First-principles data

Formula, Symmetry, Case, Functional, Remark, Highest Γ-point phonon frequency [cm⁻¹], experiment
Sn2ZrTiO6, Amm2, -, MACE-MPA-0+D3(BJ) (machine-learned potential), doubtful: it relaxed to a cell whose proportions differ from the given one's by over 8%; without LO-TO splitting, 814, -
AgHgN, P6̄m2, -, SevenNet-l3i5 (machine-learned potential), without LO-TO splitting, 472, -
B2 ScAl, -, -1.5% biaxial strain in the (001) plane, MACE-MPA-0 (machine-learned potential), without LO-TO splitting, 284, -
tetragonal LaOF, P4/nmm, "-3.6% uniaxial strain along [110], other dimensions held", DFT (PBEsol), without LO-TO splitting, 505, -
CdHgS₂, P4̄m2, +6.75% shear strain between [110] and [001], DFT (PBEsol), without LO-TO splitting, 278, -
Sr₂ZrRuO₆, I4/m, -, DFT (PBE), without LO-TO splitting, 770, -
InGaSb₂, P3m1, -, PET-MAD-S 1.6 (machine-learned potential), without LO-TO splitting, 204, -
D022 TiAl₃, I4/mmm, -, r2SCAN meta-GGA, without LO-TO splitting, 363, -
Hf₂WCrN₂, P4mm, -, PET-OMat-S (machine-learned potential), without LO-TO splitting, 528, -
TiFe, Pm3̄m, +2.4% biaxial strain in the (001) plane, EAM (force field), without LO-TO splitting, 264, -
sphalerite ZnSe, -, -, PBE+D3(BJ), without LO-TO splitting, 209, "highest zone-centre phonon = 205 cm⁻¹ (zinc blende, powder, 300 K, Raman scattering)"
Al₆PAs₂Sb₃, P3m1, +2.25% biaxial strain in the (0001) plane, DFT-LDA, without LO-TO splitting, 422, -
Cd₂ZnS₃, P3m1, -, Stillinger-Weber (force field), without LO-TO splitting, 443, -
MgZnSSe, P3m1, -, PET-OMat-S (machine-learned potential), without LO-TO splitting, 333, -
BaCaZr₂O₆, Amm2, -, SevenNet-l3i5 (machine-learned potential), without LO-TO splitting, 738, -
Ga2AlAs3, Imm2, -2% biaxial strain in the (001) plane, SevenNet-l3i5 (machine-learned potential), without LO-TO splitting, 339, -
V₄ZrN₅, R3̄m, -, PET-OMat-S (machine-learned potential), without LO-TO splitting, 589, -
V₄AlSe₈, F4̄3m, -, SevenNet-0 (machine-learned potential), without LO-TO splitting, 315, -
CoAl2, Cmmm, -, SevenNet-l3i5 (machine-learned potential), without LO-TO splitting, 470, -
Cd₂AsCl, R3m, -, DFT (PBEsol), without LO-TO splitting, 225, -
GeTaCSn, P3m1, -, PET-OMat-S (machine-learned potential), without LO-TO splitting, 711, -
Ga₂SeS, P6̄m2, -, PET-OMAD-S+D3(BJ) (machine-learned potential), without LO-TO splitting, 348, "GaSe0.5S0.5 (alloy, layered hexagonal, P63/mmc): highest zone-centre phonon = 340 cm⁻¹ (Raman spectroscopy)"
NbW₂TiO₈, Cmmm, -, PET-OMat-S (machine-learned potential), doubtful: it relaxed to a cell whose proportions differ from the given one's by over 8%; without LO-TO splitting, 704, -
YbS, Fm3̄m, on the lattice of YbSe, PET-OMat-S (machine-learned potential), without LO-TO splitting, 199, "unstrained YbS (Fm-3m): zone-centre TO phonon = 203 cm⁻¹ (77 K, IR)"